Simulation summary

- PtNiAl3 (P3m1): r2SCAN meta-GGA DOS near E_F (about ±0.2 eV) 0.193 states/eV per atom
- TlCsP₂S₆ (Imm2, orthorhombic): DFT (PBE) (remark: doubtful: it includes the strain energy of another functional's geometry) formation energy -0.51 eV/atom
- MnS (R-3m), -0.8% biaxial strain in the (0001) plane: SevenNet-0 (machine-learned potential) mean atomic volume 16.7 Å^3/atom; vs measured: unstrained MnS (F-43m): volume = 21.95 Å³/atom (diffraction)
- InRbCs₂F₆ (Fm3̄m, cubic): PET-OMat-S (machine-learned potential) mean atomic volume 22.3 Å^3/atom
- Au2AgSn (Amm2), +4.5% uniaxial strain along [001]: DFT (PBEsol) maximum first-shell Au–neighbour separation r_max 3.230 Å, mean transverse strain ε_trans -1.776 %
- HfP₂S₆ (Fdd2, orthorhombic): PET-MAD-S 1.6 (machine-learned potential) (remark: without LO-TO splitting) highest-frequency Γ mode without LO–TO splitting 594 cm^-1
- Co₇Ti₄Ge₆ (Im3̄m, cubic), shear strain of +4.5% between the [110] and [001] directions: DFT (PBEsol) mean NN distance 2.409 Å, shortest Ti–X distance (X in the first shell) 2.628 Å, maximum first-shell Ti–neighbour separation r_max 2.773 Å
- TiNbMo2 (Imm2), -0.75% biaxial strain in the (001) plane: SevenNet-0 (machine-learned potential) mean atomic volume 16.5 Å^3/atom
- TiGe (F4̄3m, cubic), in the unit cell of SnGe: MS2 (remark: without LO-TO splitting) highest-frequency Γ mode without LO–TO splitting 201 cm^-1
- TiHg₂O₄ (I4/mmm, tetragonal): DFT (PBE) mass density 9.284 g/cc, mean NN distance 2.014 Å, cell length a 3.960 Å, c-axis length 11.70 Å, ⟨d⟩ from the Ti site to its 4 NNs 1.967 Å
- T2-Mo₅B₂Si, (001)-plane biaxial strain: +1.2%: MACE-MPA-0 (machine-learned potential) energy relative to the unstrained structure 5.524 meV/atom, mean in-plane stress σ_∥ (positive = tensile) 5.677 GPa
- Al6P4SbAs (Cm): DFT (PBEsol) calculated band gap 0.99 eV
- GaInN₂ (P3m1, trigonal): DFT (PBE) (remark: doubtful: the gap is so narrow that the bands may be crossed or inverted) calculated E_g^dir 0.112 eV; vs measured: In0.5Ga0.5N (alloy, wurtzite, P63mc): band gap = 1.75 eV (film, 295 K, optical absorption)
- cadmium chloride (R3̄m, rhombohedral): DFT-LDA mean atomic volume 22.2 Å^3/atom; vs measured: volume = 24.94 Å³/atom (diffraction)
- ZrW2TaSi4 (Pm): SevenNet-l3i5 (machine-learned potential) formation energy -0.35 eV/atom
- PtRuS₄ (Cmmm, orthorhombic), at p = 6 GPa: DFT (PBEsol) maximum first-shell Ru–neighbour separation r_max 2.307 Å, volume change -3.763 %